Simulation summary

When ScZrBi (space group P4/nmm) is calculated with rVV10, the electronic density of states near the Fermi level (within about 0.2 eV) is 0.967 states/eV per atom.
When TiNbMoZn (space group P4mm) (-2% uniaxial strain along [001]) is calculated with PET-OMat-S (machine-learned potential) (remark: without LO-TO splitting), the highest Γ-point phonon frequency is 266 1/cm.
We ran GGA-PBEsol on LaMo2C2 (space group I4/mmm) and found that its electronic density of states near the Fermi level (within about 0.4 eV) is 0.562 states/eV per atom and its highest Gamma-point phonon wavenumber of the calculated cell is 539.1 1/cm.
We ran HSE on Sc₂CdGa (space group Fm3̄m) (cell parameters taken from Sc₂ZnGa) (remark: without LO-TO splitting) and found that its highest Γ-point phonon frequency is 250 1/cm.
When YCu₂Al₃ (space group P6/mmm) is calculated with AM05, the atomic volume is 16.1 Å³ per atom.
We ran HSE on TaMoPtNi (space group Pmmm) and found that its electronic density of states near the Fermi level (within about 0.2 eV) is 0.510 states/eV per atom and its mean Fermi speed is 4.891 10⁵ m/s.
We ran GGA-PBEsol on TiAl2 (space group Cmmm) (-3% biaxial strain in the (100) plane) and found that its atomic volume is 14.9 Å³ per atom. Experimentally, unstrained TiAl2 (Cmmm) has a volume of 16.09 Å³/atom (diffraction).
We ran TASK on Ca6SeS5 (space group P-62m) and found that its average electron effective mass is 0.55 m0.
We ran rVV10 on HfNb2Te6 (space group P-31m) and found that its atomic volume is 28.8 Å³ per atom.
When HfSSe (space group Pnma) is calculated with r²SCAN (remark: without LO-TO splitting), the highest Γ-point phonon frequency is 311 1/cm.
When PdPtH6 (space group R-3) is calculated with r²SCAN (remark: without LO-TO splitting), the highest Γ-point phonon frequency is 2065 1/cm.
When SrAgIrGe₂ (space group I4̄m2) is calculated with GGA-PBEsol, the intrinsic resistivity at 300 K is 25.9 μΩ cm.